First-principles data

Formula, Symmetry, Case, measured, Theory, Theoretical band gap [eV]
Ge1 Ni3 Si1, -, "(11-20) thin film, thickness ≈ 8 Å, indices referred to the ordered cell, V substituted for the outermost Ge", -, r²SCAN, 0.00
hexagonal Sc1 Zn6 Zr2(10-10), "P6/mmm, No. 191", thickness t = 6.4 Å, -, HSE06, 0.00
Ti2MoC3, Pnma, -, -, HSE06, 0.00
monoclinic S1 Se1 Sn1, "C2/c, No. 15", "2D slab, 2L", "S1 Se1 Sn1 (alloy, P-3m1): band gap = 1.59 eV (nanostructure, diffuse reflectance)", HSE06+D3, 1.86